Calculated properties

Q: What does r2SCAN+rVV10 give for rock salt lead monotelluride in Fm-3m?
A: The formation energy is -0.49 eV per atom.
In experiments on PbTe (Fm-3m), the formation enthalpy is -73.2 kJ/mol, or -0.379 eV/atom (B1, 298 K).

Q: What does revTPSS give for zircon-type yttrium chromate(V)?
A: The net magnetic moment is 0.17 μB per atom.

Q: What does HSE06, corrected for spin-orbit coupling give for post-perovskite CaPtO3?
A: The calculated least direct gap is 3.30 eV.

Task: estimate the RPBE result for B1 chromium(III) nitride.
Answer: bulk modulus 232 GPa
In experiments on CrN (Fm-3m), the bulk modulus is 257 GPa (powder, 300 K, synchrotron X-ray diffraction in a large-volume press).

Q: What does HSE06 give for pyrite-type zinc disulfide?
A: The calculated least direct gap is 2.97 eV.

Q: What does vdW-DF-cx give for B2 CoAl in Pm-3m?
A: The volume is 11.3 Å³ per atom.

Q: What does revPBE+D3 give for delafossite copper aluminum dioxide in R-3m?
A: The volume is 9.9 Å³ per atom.
Experiment gives it a volume of 10.04 Å³/atom (diffraction).

Task: estimate the SCAN result for BaSO4 in Pnma.
Answer: volume 14.4 Å³ per atom
Measurements on it find a volume of 14.46 Å³/atom (diffraction).